r2SCAN gives Mg5S2SeTe2 (C2/m, #12) a hole mass (harmonic mean over directions) of 0.433 m_e.
WC predicts that θ-MnN (I4/mmm) has a density of states within about 0.4 eV of the Fermi level of 0.451 states/eV per atom and a largest spin moment on one atom of 3.104 μB. Measurements on MnN (theta-MnN, tetragonally distorted NaCl type, I4/mmm) find an ordered moment of 3.3 μB (for Mn, 300 K, neutron powder diffraction).
r2SCAN+D3(BJ) gives C8H12N4 (P-1) (+2.4% uniaxial strain along [001]) (remark: doubtful) an electron effective mass of 4.13 electron masses.
PBEsol gives AlKSiO4 (I-4, #82) a hole mass (harmonic mean over directions) of 2.482 m_e and a median energy of the optical transitions of 12.33 eV.